Calculated properties

[r²SCANh] cubic zirconia: computed band gap = 4.79 eV; vs experimental value: band gap = 5.8 eV (cubic fluorite, indirect)
[HSE06, corrected for spin-orbit coupling] HgBaS2 [Pmc2_1, no. 26]: computed band gap = 1.99 eV
[HSEsol] strontium gallate [P2_1/c, no. 14]: computed band gap = 4.96 eV; vs experimental value: SrGa2O4 (phase not stated): optical gap = 4.7 eV (optical absorption)
[r²SCAN with spin-orbit coupling] NaScSe2O6 [Pnma, no. 62], using the r²SCAN-relaxed structure: computed band gap = 4.31 eV; vs experimental value: optical gap = 5.5 eV (298 K, UV-vis diffuse reflectance)
[CAM-B3LYP] indium(I) iodide [Cmcm, no. 63], structure relaxed with r2SCAN+rVV10: computed band gap = 3.90 eV
[PBE0] Rb4Ge(P2S6)2 [C2/c], on the r2SCAN+rVV10 structure: computed band gap = 3.88 eV; vs experimental value: Rb4Ge(P2S6)2 (monoclinic): band gap = 3.0 eV
[HSE06 hybrid DFT] demicheleite-(I) (bismuth sulfoiodide) (remark: it relaxed far from the starting structure): computed band gap = 2.60 eV; vs experimental value: optical gap = 1.58 eV (light polarised E perpendicular to c)
[G0W0 from HSE06] lithium trihydrogen selenite [Pc, no. 7], using the r²SCAN-relaxed structure: computed band gap = 7.72 eV; vs experimental value: optical gap = 4.9 eV (single crystal, 298 K, approximate value, optical absorption edge)
[SCAN] olivine-type Mg2GeSe4: computed band gap = 1.77 eV; vs experimental value: band gap = 2.02 eV (orthorhombic, single crystal)
[mTASK] HgCl [I4/mmm], on the r2SCAN+rVV10 structure: computed band gap = 3.51 eV; vs experimental value: band gap = 3.5 eV
[G0W0 from HSE06] Sr2SnS3F2 [Pnma], on the r2SCAN structure: computed band gap = 4.18 eV; vs experimental value: Sr2SnS3F2 (orthorhombic): band gap = 3.06 eV
[SCAN] SrHfO3 [Pnma]: computed band gap = 4.68 eV; vs experimental value: SrHfO3 (Pnma): band gap = 6.1 eV (film, spectroscopic ellipsometry)